When boron subarsenide (B6As) is calculated with PET-OMat-S (machine-learned potential), the formation energy is -0.1 eV/atom. We ran PBE0@PBE on beta-Ge3N4(0001) in P63/m (6.2 Å film) and found that its VBM depth below vacuum is 7.4 eV. When trigonal ordered In0.5Al0.5Sb in P3m1 is calculated with DFT (PBEsol), the unit-cell parameter a is 4.483 angstrom and the c lattice constant is 21.97 angstrom. When a neutral Ge monovacancy (VGe) (site 1 of 2) in tetragonal ordered Hf0.5Zr0.5GeO4 in I-4 (24-atom cell, from the pure elements) is calculated with DFT-LDA (remark: doubtful: it includes the strain energy of another functional's geometry), the energy of formation is 11.8 eV. When hexagonal Mg5Li in P-62m is calculated with r2SCAN meta-GGA, the near-Fermi-level density of states (DOS, window half-width ≈ 0.4 eV) is 0.327 states/eV per atom. We ran vdW-DF-cx on monoclinic ordered Hf0.5Zr0.5S2 in P2/m and found that its directionally averaged hole effective mass (harmonic mean) is 0.624 m₀. When PtSe2O5 in C2/c is calculated with rVV10, the bulk modulus is 28 GPa. We ran PET-OMat-S (machine-learned potential) on orthorhombic NiPtCoFe in Pmmm and found that its arithmetic mean of the Voigt and Reuss shear moduli is 96.52 GPa and its Young's modulus E in the Hill approximation is 245.3 GPa. When rutile-type IrO2 is calculated with DFT (PBE), the unit-cell parameter a is 4.524 angstrom, the c lattice constant is 3.176 angstrom, the calculated density is 11.46 g/cm³, the average nearest-neighbor distance is 1.973 angstrom and the smallest interatomic separation is 1.973 angstrom. When IrO2 (P42/mnm) is measured, a = 4.505, c = 3.159 Å (rutile) and the density is 11.7 g/cm³. We ran TPSS on a nanosheet of orthorhombic ordered W0.5Mo0.5S2 in Pmma (1 layer) and found that its CBM depth below vacuum is 4.1 eV. We ran DFT (PBE) on CsCl-type ZnLa in Pm-3m and found that its unit-cell parameter a is 3.763 angstrom. When it is measured, a = 3.76 Å (diffraction). We ran PET-OMat-S (machine-learned potential) on a neutral Zn monovacancy (VZn) in trigonal ordered Mg0.5Zn0.5Se in P3m1 (under -0.8% of biaxial strain in the (0001) plane, 36-atom cell, from the pure elements) and found that its energy of formation is 3.3 eV. We ran rSCAN on orthorhombic NbTaO5 in Pmc21 and found that its calculated bandgap is 3.2 eV. When monoclinic ordered Sc0.5In0.25Al0.25N(010) in C2/m (7.9 Å film) is calculated with PET-OMat-S (machine-learned potential), the surface energy σ is 2.0 J/m^2. When a sheet of In4Te2SeS in Cm (1 layer) is calculated with r²SCAN+D3(BJ), the calculated Eg^dir is 1.387 eV. We ran PBE0 on Sn3PbSe4 in Pm-3m (remark: doubtful: it includes the strain energy of another functional's geometry) and found that its formation energy referenced to the Fm-3m phases of PbSe and SnSe is 19.17 meV per atom. When trigonal Si2CGe(11-20) in P3m1 (6.9 Å film) is calculated with DFT (PBE) (remark: doubtful: the gap is so narrow that the bands may be crossed or inverted), the calculated bandgap is 0.1 eV. When a Na-for-Hf substitution (NaHf) in hexagonal MoHfN2 in P-6m2 (1 in 9) is calculated with PET-MAD-S 1.6 (machine-learned potential), the ΔE_sub is 1.4 eV. When trigonal ordered NbS1.5Se0.5 in P3m1 is calculated with GFN1-xTB (tight binding), the near-Fermi-level density of states (DOS, window half-width ≈ 0.4 eV) is 0.977 states/eV per atom. We ran r2SCAN meta-GGA on the (010) surface of HfZr2N3 in Immm (6.8 Å film) and found that its surface energy σ is 1.6 J/m^2. When the (11-20) surface of CdZnS2 in P3m1 (9.8 Å film) is calculated with revPBE, the VBM depth below vacuum is 6.0 eV. When rhombohedral Cu3InO2(0001) in R-3m (6.5 Å film) is calculated with DFT (PBEsol), the CBM depth below vacuum is 3.7 eV. When orthorhombic SnZnSb2 in Fdd2 is calculated with PBE0, the calculated bandgap is 1.2 eV. As measured, SnZnSb2 (I-42d) has a band gap of 0.4 eV. When orthorhombic PbMg(100) in Pmma (16.0 Å film) is calculated with DFT (PBE) (remark: doubtful: the cells may differ in a second way, such as a distortion that only some of them made, so their differences needn't come from the stated change), the near-Fermi-level density of states (DOS, window half-width ≈ 0.2 eV) is 0.401 states/eV per atom.